Computed values

Calculations on NbVW2 (Cm) with r2SCAN meta-GGA yield a calculated E_gap of 0.00 eV.

In the lab, Co3O4 (Fd-3m) shows a volume of 9.43 Å³/atom (301 K, diffraction). With DFT (PBE), we obtain for cobalt(II,III) oxide (Fd-3m, no. 227) (remark: doubtful) a volume of 9.3 Å³ per atom.

Calculations on beta-tin nitride with MS2 (remark: doubtful) yield a harmonic mean of the directional hole effective masses of 2.373 m₀.

With DFT (PBEsol), we obtain for O₅SnW (I4mm, no. 107) an E_f of -1.74 eV/atom.

With DFT (PBE), we obtain for Al₈CoY₂ (P4/mmm, no. 123) (at p = 5 GPa) a cell parameter a of 4.144 Å, a cell parameter along the c axis of 10.98 Å, a density of 3.986 g cm⁻³, an avg. NN distance rNN of 2.705 Å, a minimum first-shell coordination distance d_min of Al of 2.435 Å and a distance from Al to its farthest first-shell neighbor of 2.968 Å.

Calculations on GePt₄Si₃ (Pmc2₁, no. 26) (-2% axial strain in the [010] direction) with DFT (PBE) yield a volume of 15.7 Å³ per atom.

When GaN (P63mc) is measured, the volume is 11.52 Å³/atom (diffraction). With PET-MAD-S 1.6 (machine-learned potential), we obtain for zinc-blende gallium nitride a volume of 11.4 Å³ per atom.

In the lab, CoPd (Fm-3m) shows a saturation moment per atom of 1.16 μB (extrapolated to 0 K and infinite field, magnetic induction). Calculations on CoPd (P-6m2, no. 187) with DFT (PBEsol) yield a magnetic moment per atom of 1.14 Bohr magnetons per atom.

Calculations on Ge₂NbTi (Amm2, no. 38) ((100) plane strained biaxially by +0.75%) with DFT (PBEsol) yield a distance from Ti to its farthest first-shell neighbor of 3.083 Å and a relative change in the (100) interplanar spacing of -0.602 %.

Calculations on Cu₂MgO₆Zn₃ (R3, no. 146) with DFT (PBEsol) yield a calculated E_gap of 0.00 eV.

In the lab, unstrained Sr2MgWO6 (I4/m) shows an optical gap of 3.6 eV (at room temperature, from the onset of optical absorption). Calculations on cubic double perovskite strontium magnesium tungstate ((001) plane strained biaxially by +1.2%) with HSE06@PBE yield a calculated E_gap of 4.59 eV.

With DFT-LDA, we obtain for a sheet of GaS (+4.8% biaxial strain in its plane) (remark: without LO-TO splitting) a highest Γ-point phonon frequency of 345 1/cm.

Calculations on CPbSiSn (P3m1, no. 156) with DFT-LDA (remark: doubtful: it includes the strain energy of another functional's geometry) yield an E_f of 0.55 eV/atom.

With DFT (PBE), we obtain for HgSeTe₂Zn₂ (P3m1, no. 156) a volume of 29.4 Å³ per atom.

With MS2, we obtain for D022-Ga₃Ti a density of states N(E) averaged over approximately EF ± 0.2 eV of 0.340 states/eV per atom and an average Fermi velocity of 5.886 10⁵ m/s.

With DFT (PBE), we obtain for Li₂NbO₆Ta (R3, no. 146) a cell parameter a of 5.187 Å, a cell parameter along the c axis of 13.96 Å, a density of 5.879 g cm⁻³, an avg. NN distance rNN of 1.940 Å, a minimum first-shell coordination distance d_min of Nb of 1.903 Å and a distance from Nb to its farthest first-shell neighbor of 2.122 Å.

With DFT (PBE), we obtain for HfVC (P3m1) a density of 9.799 g cm⁻³, an avg. NN distance rNN of 2.132 Å, a cell parameter a of 3.101 Å, a cell parameter along the c axis of 4.913 Å and a ⟨dNN⟩ (Hf site, 3-fold coordination) of 2.264 Å.

As measured, InN (P63mc) has a bulk modulus of 144 GPa (wurtzite, X-ray diffraction). With DFT-LDA, we obtain for indium nitride a bulk modulus K of 146 GPa.

Calculations on AgO₂Sc (P3m1, no. 156) with DFT-LDA yield a volume of 14.3 Å³ per atom.

With mBJ, we obtain for lutetium scandate (P3m1, no. 156) a harmonic mean of the directional hole effective masses of 0.985 m₀.

With DFT (PBE), we obtain for a sheet of SSe₃Sn₄Te₄ (under an in-plane biaxial strain of +1%) an average in-plane stress (tensile positive) of 0.652 N/m.

With optB88-vdW, we obtain for HfRu2VO8 (P-4m2) (remark: doubtful: it includes the strain energy of another functional's geometry) an E_f of -2.22 eV/atom.

Calculations on MoO₆Re (P2/m, no. 10) with r2SCAN meta-GGA (remark: doubtful) yield an E − E(Cmmm ordering) of 1.339 meV atom⁻¹.

With r2SCAN meta-GGA, we obtain for Cu₆TaTi (Pmm2, no. 25) (+1.2% shear deformation between [100] and [001]) a density of states N(E) averaged over approximately EF ± 0.2 eV of 0.450 states/eV per atom, a strain energy per atom of 0.272 meV atom⁻¹ and a shear component of the stress tensor of 0.540 GPa.